Computed values

Formula  Symmetry  System  Method  Remark  Result  experiment
double perovskite Cs2AgInBr6  -  -  MACE-MPA-0 (machine-learned potential)  doubtful: the cell is unstable against strain in DFT  longitudinal acoustic velocity (polycrystalline average) 2.709 km/s; polycrystalline transverse sound velocity 1.410 km/s; Debye temperature from elastic wave velocities 142.9 K  -
AlCu  R-3m  (10-10) surface, 6.4 Å film  GGA-PBEsol  -  work function 4.35 eV  -
MgZnO2(010) surface  Cmmm, No. 65  3.9 Å thick layer  DFT-LDA  -  surface energy γ 3.54 J m⁻²  -
ZrTiS4  P-3m1, No. 164  neutral titanium monovacancy (V_Ti), vs. pure elements, 24 atoms/cell  PET-OMat-S+D3(BJ) (machine-learned potential)  -  defect formation energy 7.63 eV  -
tetragonal BaWO4  -  -  GGA-PBE  -  cell length a 5.714 Å; lattice parameter c 12.93 Å; theoretical density 6.058 g/cm^3; mean nearest-neighbour distance 1.969 Å; average distance between W and its 4 nearest neighbours 1.805 Å  a = 5.614, c = 12.715 Å (tetragonal), density = 6.4 g/cm³ (tetragonal)
SnSSe  I41md  -  DFT-LDA  -  calculated band gap 0.37 eV  SnSSe (alloy, P-3m1): band gap = 1.59 eV (nanostructure, diffuse reflectance)
Pd5Au3  I4/mmm, No. 139  -  EAM (force field)  -  bulk modulus 179 GPa  -
FeOCl  P2/c, No. 13  chlorine-site sulfur (S_Cl), 1 out of 12  HSE  -  total magnetic moment per cell 1 μB; largest on-site spin moment 3.894 μB  -
GeSiN2O  Cm  (010) surface, 6.0 Å film  GGA-PBE  -  conduction band minimum below the vacuum level 4.87 eV  -
Hf2Zr2S5Se3  Cm, No. 8  two-dimensional structure, 2L  r²SCAN  -  conduction band minimum below the vacuum level 5.30 eV  -
B1 CaTe(110) surface  -  20.0 Å thick layer  GGA-PBEsol  -  VBM depth below vacuum 4.32 eV  -
B2NP(11-20) surface  R3m, No. 160  5.8 Å thick layer  HSE03  doubtful: the cells may differ in a second way, such as a distortion that only some of them made, so their differences needn't come from the stated change  calculated band gap 1.80 eV  -
Al3InAs4  P-43m  -  r²SCAN  -  theoretical density 4.261 g/cm^3; mean nearest-neighbour distance 2.487 Å; cell length a 5.780 Å; average distance between Al and its 4 nearest neighbours 2.470 Å  -
MnFe3B2(110) surface  Fmm2, No. 42  3.5 Å thick layer  DFT-LDA  -  D(E) averaged from about 0.2 eV below to about 0.2 eV above E_F 1.029 states/eV per atom; spin polarization P close to the Fermi level -12.50 %; largest on-site spin moment 2.214 μB  -
HfTaNbC3(010) surface  Imm2, No. 44  9.0 Å thick layer  r²SCAN+D3(BJ)  -  surface energy γ 2.01 J m⁻²  -
Pd4GeSi3  Pm  -  DFT-LDA  -  D(E) averaged from about 0.4 eV below to about 0.4 eV above E_F 0.278 states/eV per atom  -
AlNbN2Br2  Pm  -  PBE+D3(BJ)  -  frequency of the lowest Γ-point optical mode (negative values denote imaginary frequencies) 84.64 cm⁻¹; mean clamped-ion dielectric constant 6.695; long-wavelength index of refraction (isotropic average) 2.587  -
SiAs  -  two-dimensional structure  GLLB-SC  -  directionally averaged hole effective mass (harmonic mean) 0.381 m_0  -
LuScSi2O7  C2, No. 5  -  MACE-MPA-0 (machine-learned potential)  -  cell volume per atom 12.3 Å³ per atom  -
CSi11  C2, No. 5  -  HSE06@PBE  -  calculated band gap 0.93 eV  -
LaAl4  I4/mmm  (100) surface, 4.3 Å film  WC  doubtful: it includes the strain energy of another functional's geometry  surface energy γ 1.16 J m⁻²  -
W2Mo2S7Te  P1  As substituting for S (site 7 of 7), 1 in 14  rVV10  -  cell length a 3.251 Å; b 5.617 Å; lattice parameter c 13.31 Å; ⟨d⟩ from the doped site to its 3 NNs 2.627 Å; lattice volume change on a per-atom basis 0.109 %  -
PtNiGeSi(100) surface  Pmn21, No. 31  7.1 Å thick layer  PET-OMat-S (machine-learned potential)  -  surface energy γ 1.32 J m⁻²  -
Hf2TiS6  C2/m, No. 12  two-dimensional structure, 2L  r²SCAN  -  conduction band minimum below the vacuum level 5.67 eV  -